First-principles data

Co2Ag2Ru (space group I4mm) by PET-OMat-S (machine-learned potential) (remark: without LO-TO splitting) => highest-frequency Γ mode without LO–TO splitting 212 cm^-1
Ga3B3As4Bi2 (space group P3m1, #156), on the lattice of Ga3B3As4Sb2 by rSCAN => calculated energy band gap 0.00 eV
Ge2As2Te5 (space group P-3m1, #164), +1.5% uniaxial strain along [0001] by r2SCAN+rVV10 => a 4.105 Å, unit cell dimension c 17.13 Å, mass density 6.198 g cm⁻³, average nearest-neighbor distance ⟨dNN⟩ 2.888 Å, minimum distance from As to its nearest neighbors 2.829 Å, longest As bond length in the first coordination shell 3.021 Å [experimental value: unstrained Ge2As2Te5 (trigonal, P-3m1): a = 4.084, c = 17.01 Å, density = 6.3 g/cm³ (X-ray density)]
TiFe3Bi3PbO12 (space group R3, #146) by MACE-MPA-0 (machine-learned potential) => elastic modulus C44 31.46 GPa, νH 0.306, vL (polycrystal) 4.314 km/s, transverse sound velocity vt of the polycrystalline aggregate 2.280 km/s, Debye temperature from elastic constants 321.6 K
Bi2O2Se (space group I4/mmm, #139), -2.4% uniaxial strain along [100], other dimensions held by revPBE0 => calculated min. direct gap 2.988 eV
C7H8S (space group P2_1, #4), +1.2% biaxial strain in the (010) plane by rVV10 (remark: doubtful) => orientationally averaged effective hole mass (harmonic average) 6.564 m₀
HfTi3Si2C6 (space group P3m1), +2.4% uniaxial strain along [11-20] by PBEsol => a 3.276 Å, unit cell dimension c 16.02 Å, mass density 4.947 g cm⁻³, average nearest-neighbor distance ⟨dNN⟩ 1.967 Å, minimum distance from Si to its nearest neighbors 1.857 Å, longest Si bond length in the first coordination shell 1.991 Å
ScNi2TaO6 (space group R3) by HSE06 => compression modulus 192 GPa
ZnMg5Se3Te3 (space group P3m1, #156), +1.5% biaxial strain in the (11-20) plane by HSE06 => calculated min. direct gap 2.344 eV, orientationally averaged effective hole mass (harmonic average) 0.388 m₀, energy difference ΔE with respect to the unstrained lattice 2.833 meV/atom, average of the two in-plane principal stresses (tension taken as positive) 1.070 GPa
Ni4Pt3Co (space group Imm2, #44), +1% biaxial strain in the (100) plane by PBEsol => a 3.543 Å, unit cell dimension b 3.746 Å, unit cell dimension c 14.92 Å, mass density 14.74 g cm⁻³, average nearest-neighbor distance ⟨dNN⟩ 2.525 Å, minimum distance from Pt to its nearest neighbors 2.527 Å
Bi2PS (space group R-3m) by SCAN (remark: doubtful) => electronic DOS in a window of about ±0.2 eV centered on the Fermi energy 0.452 states/eV per atom
Sn3MgC4N8 (space group R-3m, #166) by PET-MAD-S 1.6 (machine-learned potential) => average volume per atom 14.8 Å³/atom
TiGe2O6 (space group P-31m) by r2SCAN => mass density 5.543 g cm⁻³, average nearest-neighbor distance ⟨dNN⟩ 1.902 Å, a 4.813 Å, unit cell dimension c 4.318 Å, average of the 6 shortest interatomic distances from the Ti site 1.992 Å
ZnWO4 (space group P2/c), -1% biaxial strain in the (010) plane by HSE06 => a 4.658 Å, unit cell dimension b 5.808 Å, unit cell dimension c 4.881 Å, mass density 7.880 g cm⁻³, average nearest-neighbor distance ⟨dNN⟩ 1.866 Å, minimum distance from O to its nearest neighbors 1.786 Å [experimental value: ZnWO4 (P2/c): a = 4.698, b = 5.722, c = 4.928 Å (powder XRD, on the paper's own axes); unstrained ZnWO4 (sanmartinite (wolframite type), P2/c): density = 7.872 g/cm³ (298 K, X-ray density, X-ray diffraction)]
AuLaSe2 (space group Pnnm, #58) by vdW-DF => calculated min. direct gap 1.899 eV
CoC6N6H3 (space group P-31m, #162) by MGGAC => calculated min. direct gap 5.049 eV
CoTa (space group Cmcm, #63) by PBEsol => enthalpy of formation -0.26 eV atom⁻¹
PbCo2Mn (space group Fm-3m, #225) by MACE-MPA-0 (machine-learned potential) => enthalpy of formation 0.25 eV atom⁻¹
FeCoNi6 (space group P4/mmm) by r2SCAN (remark: without LO-TO splitting) => highest-frequency Γ mode without LO–TO splitting 295 cm^-1
Ir3Fe (space group Pm-3m, #221), -0.8% uniaxial strain along [001] by PBEsol+DMFT => largest local d moment surviving at long times in the paramagnet 0.804 μ_B, largest instantaneous d-electron local moment 2.033 μ_B, quasiparticle mass enhancement 1/Z 1.404
Pb2Si5C5Sn2 (space group R3m, #160) by r2SCAN => electronic DOS in a window of about ±0.4 eV centered on the Fermi energy 0.212 states/eV per atom
HgSrF4 (space group Cmcm, #63) by SOGGA => calculated min. direct gap 1.592 eV
Ru9Al (space group P-6m2), -0.5% biaxial strain in the (11-20) plane by PET-OMat-S (machine-learned potential) => energy difference ΔE with respect to the unstrained lattice 1.237 meV/atom, average of the two in-plane principal stresses (tension taken as positive) -2.891 GPa
InB2N2As (space group Fmm2, #42) by HSE06 => calculated min. direct gap 1.162 eV